When WMo2Si6 (C222) (-4.5% uniaxial strain along [010]) is calculated with PET-OMAD-S (machine-learned potential), the strain energy per atom is 33.22 meV per atom and the σ_uniaxial (tensile > 0) is -19.32 GPa.

When Sb4PO4Cl (C2/m) is calculated with SevenNet-l3i5 (machine-learned potential), the ΔEf is -0.91 eV atom⁻¹.

When cesium zirconium chloride (Cs₂ZrCl₆) (Fm3̄m, cubic) is calculated with DFT-r2SCAN, the calculated minimum vertical band gap is 4.123 eV. In the lab, Cs2ZrCl6 (Fm-3m) shows an optical gap of 4.77 eV (nanostructure, UV-visible absorption onset).

When calcium sulfide (CaS) (F4̄3m, cubic) is calculated with revPBE+D3(BJ), the mean atomic volume is 30.1 Å^3/atom. As measured, CaS (Fm-3m) has a volume of 23.03 Å³/atom (diffraction).